Calculated properties

We ran GFN1-xTB (tight binding) on Sn2Si3Ge5 in I-4m2 (remark: without LO-TO splitting) and found that its top optical phonon is 337 cm⁻¹. When LaYO3 in P3m1 is calculated with DFT-LDA (remark: without LO-TO splitting), the top optical phonon is 512 cm⁻¹. We ran SevenNet-l3i5 (machine-learned potential) on CaO$_{6}$Sn$_{2}$Sr in P4/mmm, #123 (remark: without LO-TO splitting) and found that its top optical phonon is 744 cm⁻¹. When CdMg$_{2}$O$_{4}$Zn in P4mm, #99 is calculated with r2SCAN meta-GGA (remark: without LO-TO splitting), the top optical phonon is 587 cm⁻¹. When NiAs-type CuSn is calculated with DFT (PBEsol) (remark: without LO-TO splitting), the top optical phonon is 249 cm⁻¹. When AlO$_{2}$Rb in Fd$\bar{3}$m, #227 (constrained to the CsAlO$_{2}$ lattice) is calculated with DFT (PBEsol) (remark: without LO-TO splitting), the top optical phonon is 904 cm⁻¹. In the lab, NaCl (Fm-3m) shows a highest zone-centre phonon of 164 cm⁻¹ (film, far-infrared transmission). We ran DFT (PBEsol) on rock-salt NaCl in Fm-3m (-3% uniaxial strain along [111]) (remark: without LO-TO splitting) and found that its top optical phonon is 177 cm⁻¹. When AgO$_{3}$P in R3m, #160 is calculated with SevenNet-l3i5 (machine-learned potential) (remark: without LO-TO splitting), the top optical phonon is 1195 cm⁻¹. We ran PBE+D3(BJ) on GaInSeTe in R3m, #160 (-1% (0001) biaxial strain) (remark: without LO-TO splitting) and found that its top optical phonon is 249 cm⁻¹. We ran PET-OMAD-S (machine-learned potential) on As$_{3}$Ge$_{5}$ in P4/mmm, #123 (P4/mmm-ordered, unlike-pair fraction 58%) (remark: without LO-TO splitting) and found that its top optical phonon is 173 cm⁻¹. When ordered Hg$_{0.5}$Zn$_{0.5}$Te in P$\bar{4}$m2, #115 (uniaxially strained by -2.25% along [110]) is calculated with PET-OMat-S+D3(BJ) (machine-learned potential) (remark: without LO-TO splitting), the top optical phonon is 176 cm⁻¹. We ran PET-MAD-S 1.6+D3(BJ) (machine-learned potential) on a 2D sheet of PtS$_{2}$ (remark: without LO-TO splitting) and found that its top optical phonon is 322 cm⁻¹. Experimentally, unstrained Ge (4-layer polytype, P63/mmc) has a highest zone-centre phonon of 299 cm⁻¹ (powder, Raman). When hexagonal-diamond Ge (uniaxially strained by -0.5% along [11$\bar{2}$0]) is calculated with GFN1-xTB (tight binding) (remark: without LO-TO splitting), the top optical phonon is 234 cm⁻¹. We ran PET-OMAD-S (machine-learned potential) on NbO$_{4}$W in Cmmm, #65 (remark: without LO-TO splitting) and found that its top optical phonon is 706 cm⁻¹. We ran rigid-ion Morse (force field) on Ba$_{2}$O$_{9}$SrTi$_{3}$ in Pmm2, #25 (uniaxially strained by +2% along [010]) (remark: doubtful; without LO-TO splitting) and found that its top optical phonon is 695 cm⁻¹. We ran PET-OMat-S+D3(BJ) (machine-learned potential) on GaGeHSr in P3m1, #156 (+1% (10$\bar{1}$0) biaxial strain) (remark: without LO-TO splitting) and found that its top optical phonon is 1142 cm⁻¹.